Simulation summary

As measured, NaBr (Fm-3m) has an electronic permittivity of 2.62 (NaCl type). At the r2SCAN+rVV10 with independent particles and r2SCAN+rVV10's gap level, rock-salt sodium bromide in Fm-3m, No. 225 (r2SCAN+rVV10 optimized structure) shows a high-frequency dielectric constant ε∞ of 2.96. At the PBE0 level, Sr2Nb2O7 in Cmc21 shows a high-frequency dielectric constant ε∞ of 4.05. According to r2SCAN with independent particles and G0W0's gap, monoclinic magnesium gallium sulfide in C2/c, No. 15 (structure from r2SCAN relaxation) has a high-frequency dielectric constant ε∞ of 4.88. According to r2SCAN0, NdPO4 in P21/c has a high-frequency dielectric constant ε∞ of 3.07. In the lab, CsI (Pm-3m) shows an electronic permittivity of 3 (CsCl type, infrared reflectivity oscillator fit). At the GGA-PBE level, CsCl-type caesium iodide shows a high-frequency dielectric constant ε∞ of 3.20. According to HSEsol, α-germanium(II) selenide has a high-frequency dielectric constant ε∞ of 14.2. At the GGA-PBEsol level, tetragonal Ba₉SrTi₁₀O₃₀ in P4, No. 75 shows a high-frequency dielectric constant ε∞ of 6.21. At the B3LYP level, magnesite (MgCO3) in R-3c shows a high-frequency dielectric constant ε∞ of 2.59. According to GGA-PBE, monoclinic lanthanum magnesium titanate in P2₁/c, No. 14 has a high-frequency dielectric constant ε∞ of 5.18. According to B3LYP, tetragonal scheelite BiVO4 in I41/a has a high-frequency dielectric constant ε∞ of 5.85. At the revPBE level, BeAlSiO4(OH) in P21/c shows a high-frequency dielectric constant ε∞ of 2.86. According to r²SCAN, orthorhombic praseodymium scandium oxide in Pnma, No. 62 (r2SCAN+rVV10 optimized structure) has a high-frequency dielectric constant ε∞ of 4.57. According to BLYP, distorted inverse spinel lithium copper vanadate (remark: it relaxed far from the starting structure) has a high-frequency dielectric constant ε∞ of 5.52. In experiments on SnS (Pnma), the electronic permittivity is 14 (single crystal, along c, 300 K, oscillator fit to polarised far-infrared reflectivity). At the PBE+D3 level, alpha-SnS in Pnma shows a high-frequency dielectric constant ε∞ of 16.8. As measured, CdCr2Se4 (Fd-3m) has an electronic permittivity of 11 (spinel, 295 K). At the PBEsol+U level, cadmium selenochromite spinel (remark: on the crystal relaxed again in that, with a U of 2.8 eV on Cr) shows a high-frequency dielectric constant ε∞ of 11.9. At the revPBE level, α-bismuth orthoniobate shows a high-frequency dielectric constant ε∞ of 5.66. According to GGA-PBEsol, alpha-Bi₂O₂(SeO₃) has a high-frequency dielectric constant ε∞ of 5.26. In experiments on Sr2TiO4 (I4/mmm), the electronic permittivity is 4.5 (powder, infrared reflectivity fit). At the B3LYP level, Ruddlesden-Popper Sr2TiO4 in I4/mmm shows a high-frequency dielectric constant ε∞ of 4.24. At the revPBE level, perovskite erbium ferrite shows a high-frequency dielectric constant ε∞ of 10.4. Measurements on LiNbO3 (R3c) find an electronic permittivity of 4.5 (single crystal, at 1060 nm, square of refractive index at 1.06 um). According to revPBE+D3, rhombohedral lithium metaniobate in R3c, No. 161 has a high-frequency dielectric constant ε∞ of 5.30. At the B3LYP level, KDP-type monoammonium arsenate shows a high-frequency dielectric constant ε∞ of 2.33. In the lab, ZnS (F-43m) shows an electronic permittivity of 5.07 (zincblende). At the DFT-LDA level, zinc-blende ZnS in F-43m, No. 216 shows a high-frequency dielectric constant ε∞ of 6.18. As measured, RbMnF3 (Pm-3m) has an electronic permittivity of 2.09 (single crystal, infrared reflectivity at room temperature). According to HSE, perovskite rubidium trifluoromanganate (r2SCAN-D4 optimized structure) (remark: on the structure from r²SCAN+D4) has a high-frequency dielectric constant ε∞ of 2.27. According to HSE06+D3, CoGa2O4 in Imma has a high-frequency dielectric constant ε∞ of 3.87. According to r²SCAN, cubic ZrTe₃O₈ in Ia-3, No. 206 has a high-frequency dielectric constant ε∞ of 4.35. At the r²SCAN level, monoclinic BaGa₂Si₂O₈ in C2/c, No. 15 shows a high-frequency dielectric constant ε∞ of 2.70. In the lab, Sb2Se3 (Pnma) shows an electronic permittivity of 15.1 (Sb2S3 type, single crystal, along c, 300 K, infrared reflectivity). According to r2SCAN+rVV10 with independent particles and r2SCAN+rVV10's gap, orthorhombic Sb2Se3 in Pnma (on the r2SCAN+rVV10 structure) has a high-frequency dielectric constant ε∞ of 16.6. Measurements on NaV2O5 (Pmmn) find an electronic permittivity of 3.9 (single crystal, along c, 300 K, oscillator fit to infrared reflectivity). According to PBEsol+U, NaV2O5 in Pmmn (on the r2SCAN structure) (remark: on the structure from r²SCAN) has a high-frequency dielectric constant ε∞ of 8.36. At the GGA-PBE level, wolframite-type manganese(II) molybdate in P2/c, No. 13 shows a high-frequency dielectric constant ε∞ of 12.7. According to r2SCAN with independent particles and HSE06's gap, Li2GeO3 in Cmc21 (on the r2SCAN structure) has a high-frequency dielectric constant ε∞ of 2.80. At the GGA-PBEsol level, Li3BO3 in P21/c shows a high-frequency dielectric constant ε∞ of 2.69. When CaF2 (Fm-3m) is measured, the electronic permittivity is 2.04. According to r2SCAN+D3, cubic calcium difluoride in Fm-3m, No. 225 has a high-frequency dielectric constant ε∞ of 2.20.